Simulation summary

r2SCAN+rVV10 run on MgW2CoP4 (space group P-6m2) finished: theoretical density = 8.16 g cm⁻³, energy relative to the most stable decomposition products = 124 meV per atom, crystal binding energy relative to isolated atoms = 5.15 eV/atom, electronic density of states at the Fermi level N(EF) = 0.31 per eV per atom
r2SCAN meta-GGA run on AgCu2AsS4 (space group Pmn21), (110) surface finished: surface formation energy = 0.23 J m⁻²
GGA-PBEsol run on LiFeAs (space group P4/nmm) finished: cell volume per atom = 14.1 Å^3/atom; vs observed: volume 14.94 Å³/atom (100 K, diffraction)
the RPA on formation and cohesion (on r2SCAN's orbitals) run on Zr3Nb2Ge3 (space group C2/m) finished: RPA cohesive energy = 6.15 eV/atom
r2SCAN meta-GGA run on CaPb(CO3)2 (space group P21/c) finished: E_form = -1.96 eV/atom
r2SCAN meta-GGA run on Gd3RuO7 (space group Cmc21) (remark: the magnetic order is undecided) finished: largest local moment = 6.87 μB, magnetic polarization J = 0.56 T, energy by which FM order is favored over the best competing order = -12 meV per magnetic atom
r2SCAN meta-GGA run on Mg4HgO5 (space group R-3m) finished: calculated band gap = 2.02 eV
HSE06, on the structure from r2SCAN+U, of the electrons alone, at long wavelengths run on Fe2TiO5 (space group C2/m) finished: optical index n = 2.174, optical anisotropy Δn = 0.273; vs observed: Fe2TiO5 (pseudobrookite, Cmcm): refractive index 2.39 (at 589 nm)
r2SCAN meta-GGA run on In3WO6 (space group P2/c) finished: cell volume per atom = 12.9 Å^3/atom
r2SCAN meta-GGA run on C15 Au2Bi, NSP calculation finished: cell volume per atom = 21.5 Å^3/atom; vs observed: Au2Bi (Fd-3m): volume 20.87 Å³/atom (diffraction)
r2SCAN meta-GGA run on Al5N4 (space group I-4m2) finished: E_form = -1.39 eV/atom
r2SCAN meta-GGA run on NbCr3C3 (space group R3m) finished: E_form = -0.15 eV/atom
r2SCAN meta-GGA run on TcTe2O6 (space group Pmmn) finished: cell volume per atom = 13.8 Å^3/atom
r2SCAN with spin-orbit coupling run on BaCaSn4 (space group P-3m1) finished: signed inversion gap at the r2SCAN level (positive if normal, negative if inverted) = -0.59 eV
r2SCAN meta-GGA run on NbMn2Ga5 (space group P4/mmm) finished: total magnetic moment per atom = 0.77 μ_B/atom
r2SCAN meta-GGA run on V2RuAg (space group P4/nmm) finished: E_form = -0.26 eV/atom